At the GGA-PBE level, InGaS$_3$ (C2/m) (remark: doubtful: the gap is so narrow that the bands may be inverted) shows an electron effective mass of 0.09 m₀. At the PET-OMAD-S (machine-learned potential) level, IrPtSi2 (P21/m) (+1.5% biaxial strain in the (001) plane) shows a cell volume per atom of 14.7 A^3/atom. According to GGA-PBEsol, aluminum dichloride (Pnna) (remark: without LO-TO splitting) has a highest Γ-point phonon frequency of 505 1/cm. Experiment gives unstrained ZnAl2O4 (Fd-3m) a volume of 9.44 Å³/atom (diffraction). At the SevenNet-l3i5 (machine-learned potential) level, zinc aluminate spinel (+0.75% [111] uniaxial strain) shows a cell volume per atom of 9.8 A^3/atom. At the AM05 level, ordered Ta$_{0.25}$Nb$_{0.75}$As$_{0.5}$P$_{0.5}$ (Pmm2) (+2.4% [001] uniaxial strain) shows a cell volume per atom of 16.5 A^3/atom. According to r2SCAN+D3(BJ), cesium strontium bromide (Pnma) ((001)-plane biaxial strain: +3%) (remark: doubtful: it includes the strain energy of another functional's geometry) has an E(ε) − E(0) of 9.807 meV/atom. According to MACE-MPA-0 (machine-learned potential), Sn3P2 (Pn-3m) has a formation energy of 0.28 eV/atom. According to DFT-LDA, ordered Ge$_{0.3}$Si$_{0.7}$ (Imm2) (at 6 gigapascals) has a cell volume per atom of 19.0 A^3/atom. At the RPBE level, NaAg$_2$SbS$_4$ (I$\bar{4}$2m) (remark: doubtful: it includes the strain energy of another functional's geometry) shows a formation energy of -0.24 eV/atom. According to r²SCAN, SrPbTiSnO$_6$ (Pmmm) (at 2.5 gigapascals) (remark: doubtful) has an electron effective mass of 1.16 m₀. At the HSE level, ZnIn$_6$SiN$_8$ (Pm) shows a calculated min. direct gap of 1.120 eV. At the PBE+U level, NaCoZrF$_7$ (Cmcm) shows a formation energy of -3.33 eV/atom.